Simulation summary

In the lab, NiMoO4 (C2/m) shows an ordered moment of 1.45 μB (for Ni, 1.5 K, neutron powder diffraction). At the DFT-HSE06 level, wolframite-type nickel molybdate shows a largest single-site spin moment (m_max) of 1.732 μB.

According to LAK, PbMn2F6 [P-31m] (spins alternating (0001) planes) has a largest single-site spin moment (m_max) of 4.602 μB.

According to DFT-r2SCAN, orthorhombic CdGdCsSe3 [Cmcm] has a largest single-site spin moment (m_max) of 6.987 μB.

According to PBEsol+U, monoclinic HgMnBr2 [C2/m] has a largest single-site spin moment (m_max) of 4.714 μB.

At the DFT (LDA) level, cubic FeYSrBaO6 [F-43m] shows a largest single-site spin moment (m_max) of 2.168 μB.

At the HISS level, U2CoS5 [C2/c] shows a largest single-site spin moment (m_max) of 1.855 μB.

When unstrained Pt3Co (L1_2 ordered, Pm-3m) is measured, the ordered moment is 1.64 μB (for Co, bulk, chemically ordered, polarized neutron scattering). At the BEEF-vdW level, L12 Pt3Co (-0.75% axial strain in the [110] direction) shows a largest single-site spin moment (m_max) of 2.036 μB and a uniaxial stress σ (positive in tension) of -1.870 GPa.

In experiments on Ni2GeO4 (Fd-3m), the ordered moment is 2.2 μB (cubic, for Ni, 4.2 K). At the WC level, spinel nickel germanate shows a largest single-site spin moment (m_max) of 1.545 μB.